With PBEsol, we obtain for kesterite-type CZGS ((100) biaxial strain, ε = +2%) a lowest optical-branch frequency at the BZ center (negative for an imaginary mode) of 81.76 cm-1.
With TM, we obtain for Cd3Zn4Se7 (R3m) ((0001) biaxial strain, ε = +2%) a calculated band-gap energy of 0.9 eV.
With rev-vdW-DF2, we obtain for ordered La3As1.5P0.5 (Cm) (+1.5% axial strain in the [100] direction) a mean atomic volume of 33 A^3/atom.
Calculations on Pb2HgSnSe4 (R-3m) with HSE06 yield a mean atomic volume of 27 A^3/atom.
With r2SCAN+D4, we obtain for hexagonal InGaO3 (-2.25% axial strain in the [11-20] direction) (remark: without LO-TO splitting) a highest-frequency Γ mode without LO–TO splitting of 680 cm-1.
Calculations on ScTaN2O (Pmc2_1) with PBEsol yield an average electron effective mass of 0.71 m0.
Calculations on Au4SiP (R-3m) with PBEsol yield an intrinsic resistivity at 300 K of 24 μΩ·cm.
Calculations on Li4OCl2 (I4/mmm) with r2SCAN yield a static ε_r of 17.
Calculations on CaLiBi (I4/mmm) with PET-OMAD-S (machine-learned potential) (remark: without LO-TO splitting) yield a highest-frequency Γ mode without LO–TO splitting of 289 cm-1.
With r2SCAN, we obtain for ScAlN2 (C2/m) a mean atomic volume of 12 A^3/atom.
Calculations on HfNbTa2Ge2 (Cmcm) with MACE-MPA-0 (machine-learned potential) yield a heat of formation of -0.4 eV per atom.
With r2SCAN+D3(BJ)-ATM, we obtain for SrTaP2O8 (C2/m) a mean atomic volume of 13 A^3/atom.
With PBEsol, we obtain for Sr3STe2 (I4/mmm) a calculated direct gap E_g,dir of 1.676 eV.
Calculations on W3Ir (Pm-3n) with HSE06 yield a near-Fermi-level density of states (DOS, window half-width ≈ 0.2 eV) of 0.616 states/eV per atom.
With r2SCAN, we obtain for Cd2HgSSe2 (P3m1) a mean atomic volume of 28 A^3/atom.
With PBEsol, we obtain for BaSrCuGe (R3m) a near-Fermi-level density of states (DOS, window half-width ≈ 0.2 eV) of 0.819 states/eV per atom, an average v_F of 2.607 10⁵ m/s, a Hill shear modulus of 7.87 GPa, a modulus of elasticity (Hill average) of 20.64 GPa, an elastic stiffness coefficient c11 of 48.03 GPa and an elastic stiffness coefficient c12 of 6.64 GPa.
Calculations on Mo3Rh5 (Amm2) with r2SCAN+SOC yield a near-Fermi-level density of states (DOS, window half-width ≈ 0.4 eV) of 0.756 states/eV per atom.
Calculations on Mo2AlRh (Pmm2) with r2SCAN yield a near-Fermi-level density of states (DOS, window half-width ≈ 0.2 eV) of 0.571 states/eV per atom, an average v_F of 3.853 10⁵ m/s, a direction-averaged Drude plasma frequency of 4.639 eV and a ρ_0λ averaged over transport directions of 11.60 10⁻¹⁶ Ω m².
Calculations on FrRbK2OBr2 (I4mm) with HSE06 yield a mean atomic volume of 36 A^3/atom.
Calculations on Pd5Sn (C2/m) (-3% biaxial strain in the (010) plane) with r2SCAN yield a lowest optical-branch frequency at the BZ center (negative for an imaginary mode) of 88.19 cm-1.
With PBEsol, we obtain for Hf2VIrO8 (Cmm2) a heat of formation of -2.6 eV per atom.
Calculations on TiSi4C5 (I-4m2) with GFN1-xTB (tight binding) yield a bulk elastic modulus of 188 GPa.
With LDA (VWN), we obtain for InAl4SbP4 (Cm) (remark: doubtful: it includes the strain energy of another functional's geometry) a ΔH_mix relative to InAl4Sb5 (Cm) and InAl4P5 (Cm) of 34.40 meV per atom.
With PBEsol, we obtain for ordered Ag2ZnSiSe1.5S2.5 (P1) (+1.5% axial strain in the [100] direction) a mean atomic volume of 21 A^3/atom.
Calculations on CuBC4N4 (P-43m) (-1.5% uniaxial strain along [001]) with HSEsol yield a lowest optical-branch frequency at the BZ center (negative for an imaginary mode) of 86.03 cm-1.
Calculations on RhTaO4 (Cmmm) with PBEsol yield a mean atomic volume of 11 A^3/atom.
With MACE-MPA-0 (machine-learned potential), we obtain for Hf3Si2 (P4/mbm) ((110) biaxial strain, ε = -2%) a lowest optical-branch frequency at the BZ center (negative for an imaginary mode) of 86.16 cm-1.
With optB88-vdW, we obtain for B2 nickel monoaluminide (Pm-3m) (-1% axial strain in the [110] direction) a mean atomic volume of 12 A^3/atom. In the lab, unstrained NiAl (Pm-3m) shows a volume of 11.96 Å³/atom (diffraction).
With MS-B86bl, we obtain for ordered Ga0.25Sc0.25In0.5N (Cm) ((100) biaxial strain, ε = +1%) a calculated direct gap E_g,dir of 1.569 eV.
With PBEsol, we obtain for Ag2ThAu2Se4 (C2/m) a Debye temperature (elastic) of 128.9 K.
Calculations on hP12-tungsten diboride (P6_3/mmc) with r2SCAN+rVV10 yield a near-Fermi-level density of states (DOS, window half-width ≈ 0.4 eV) of 0.257 states/eV per atom.
Calculations on SrMgAl4 (P6/mmm) with HSE06 yield a near-Fermi-level density of states (DOS, window half-width ≈ 0.2 eV) of 0.396 states/eV per atom.